Q: What does r²SCAN give for Zr$_{3}$Si$_{2}$ in P6$_{3}$mc (without spin polarization)?
A: The ΔE$_{f}$ is -0.86 eV per atom.
Measurements on Zr3Si2 (P4/mbm) find a formation enthalpy of -385 kJ/mol (298 K).

Task: estimate the r²SCAN result for Zr$_{4}$Co$_{7}$Cu in R$\bar{3}$m.
Answer: ΔE$_{f}$ -0.19 eV per atom

Q: What does r²SCAN+rVV10 give for Ca3Nb2S7 in Cmc21?
A: The ΔE$_{f}$ is -1.71 eV per atom.

Q: What does HSE06+D3 give for BaCuScTe$_{2}$S in Cmcm?
A: The ΔE$_{f}$ is -1.57 eV per atom.

Task: estimate the r²SCAN result for LiB2 in P6/mmm.
Answer: ΔE$_{f}$ -0.02 eV per atom

Task: estimate the HSE result for RbCu10MnSb4S12Cl in Fmm2.
Answer: ΔE$_{f}$ -0.40 eV per atom

Task: estimate the r²SCAN+rVV10 result for K$_{2}$Ba$_{3}$Bi$_{3}$ in P6$_{3}$/mcm.
Answer: ΔE$_{f}$ -0.92 eV per atom

Task: estimate the r²SCAN+rVV10 result for KRu2Sb2 in I4/mmm.
Answer: ΔE$_{f}$ -0.18 eV per atom

Q: What does r²SCAN+rVV10 give for dolomite-type CaSn(BO$_{3}$)$_{2}$?
A: The ΔE$_{f}$ is -2.68 eV per atom.

Task: estimate the r²SCAN+rVV10 result for Ga$_{2}$GeSe$_{2}$ in P3m1.
Answer: ΔE$_{f}$ -0.53 eV per atom

Q: What does r²SCAN give for Al$_{2}$HfO$_{5}$ in Pbam?
A: The ΔE$_{f}$ is -3.42 eV per atom.

Task: estimate the r²SCAN result for Y$_{2}$ThSiON$_{4}$ in Cmc2$_{1}$.
Answer: ΔE$_{f}$ -1.96 eV per atom

Task: estimate the HSE result for LiGaTi$_{2}$N$_{4}$ in I$\bar{4}$.
Answer: ΔE$_{f}$ -1.11 eV per atom

Q: What does r²SCAN+U give for Mg2HfTiO6 in Ibca?
A: The ΔE$_{f}$ is -3.36 eV per atom.

Task: estimate the r²SCAN+rVV10 result for CdIn$_{2}$SnAs$_{4}$ in I$\bar{4}$2m.
Answer: ΔE$_{f}$ -0.27 eV per atom

Task: estimate the GGA-PBEsol result for Zr$_{14}$O$_{3}$N$_{13}$ in Pm.
Answer: ΔE$_{f}$ -2.08 eV per atom

Task: estimate the r²SCANh result for LiPrMo$_{2}$O$_{8}$ in P2/c.
Answer: ΔE$_{f}$ -2.54 eV per atom

Q: What does r²SCAN+rVV10 give for Mg3ZnSe4 in I-42m?
A: The ΔE$_{f}$ is -1.28 eV per atom.

Task: estimate the r²SCAN result for W$_{2}$MoGa in P4/nmm.
Answer: ΔE$_{f}$ -0.02 eV per atom

Q: What does r²SCAN+rVV10 give for ZrTi2C3 in P-3m1?
A: The ΔE$_{f}$ is -0.96 eV per atom.

Q: What does r²SCAN+rVV10 give for CsLiBa$_{2}$Th$_{4}$N$_{3}$F$_{13}$ in Cmmm?
A: The ΔE$_{f}$ is -3.72 eV per atom.

Q: What does HSE give for Rb27Li5Si32 in P1?
A: The ΔE$_{f}$ is -0.07 eV per atom.

Q: What does r²SCAN give for Ca$_{2}$MgPd$_{13}$Si$_{2}$ in I4mm?
A: The ΔE$_{f}$ is -0.60 eV per atom.

Task: estimate the r²SCAN result for Ni$_{2}$In$_{3}$ in P$\bar{3}$m1.
Answer: ΔE$_{f}$ -0.22 eV per atom
As measured, it has a formation enthalpy of -104 kJ/mol (at 298 K).

Q: What does r²SCAN give for BiOsSe in P2$_{1}$/c?
A: The ΔE$_{f}$ is -0.04 eV per atom.

Q: What does r²SCAN+rVV10 give for TlAl$_{3}$V$_{4}$O$_{16}$ in R$\bar{3}$?
A: The ΔE$_{f}$ is -2.51 eV per atom.

Task: estimate the r²SCAN result for MgRhGa$_{2}$ in Cmcm.
Answer: ΔE$_{f}$ -0.53 eV per atom

Task: estimate the r²SCAN result for Ni$_{2}$PdGe$_{2}$ in P4/nmm.
Answer: ΔE$_{f}$ -0.19 eV per atom

Q: What does r²SCAN+rVV10 give for CsSc$_{5}$Al$_{2}$Hf$_{2}$N$_{10}$ in P$\bar{3}$m1?
A: The ΔE$_{f}$ is -1.86 eV per atom.

Q: What does HSE give for Ra3TeO6 in P-1?
A: The ΔE$_{f}$ is -2.17 eV per atom.

Q: What does r²SCAN+rVV10 give for Li$_{2}$ZnOsO$_{6}$ in R3?
A: The ΔE$_{f}$ is -1.52 eV per atom.

Q: What does r²SCAN+rVV10 give for SiI$_{2}$ in Pnma?
A: The ΔE$_{f}$ is -0.32 eV per atom.